First-principles data

formula & symmetry & system & observed & functional & remark & magnetic moment [Bohr magnetons per atom] \\
\hline
PrAuSn & P63mc & - & - & PBEsol+SOC & - & 0.69 \\
LiCo2GaO4 & I-42m & - & - & BLYP & not the ground state & 0.75 \\
tetragonal Cu$_{2}$SiO$_{4}$ & No. 122 & - & - & WC & - & 0.14 \\
trigonal VInAsF$_{6}$ & No. 143 & - & - & N12-SX & - & 0.33 \\
Ag2CeCl6Cs & R3 & - & - & PBE0 & - & 0.10 \\
tetragonal CoGa$_{2}$Se$_{4}$ & No. 121 & on the lattice of MnGa2Se4 & - & DFT-PBEsol & - & 0.00 \\
trigonal SnVS$_{3}$Se & No. 156 & on the lattice of SnTaS3Se & - & r2SCAN+SOC & - & 0.17 \\
Fe3Se4 & Fd-3m & at 5 GPa & Fe3Se4 (C2/m) at ambient pressure: saturation moment per atom = 0.1671 μB (powder, experimental value quoted from Tewari 2020) & PBEsol+SOC & doubtful: the run may have ended in a false, metastable or unconverged electronic or spin state & 0.17 \\
barium iridium zinc oxide (Ba2IrZnO6) & Fm-3m & ε_biax = +2% in the (001) plane & - & DFT-PBEsol & not the ground state & 0.27 \\
rhombohedral RbCrF$_{6}$ & No. 148 & -1.2% biaxial strain in the (0001) plane & - & mBJ & - & 0.12 \\
trigonal FeIr$_{2}$ & No. 164 & - & - & DFT (LDA) & - & 0.72 \\
trigonal CaMn$_{2}$P$_{2}$ & No. 164 & - & - & PBEsol+U+SOC & - & 0.67 \\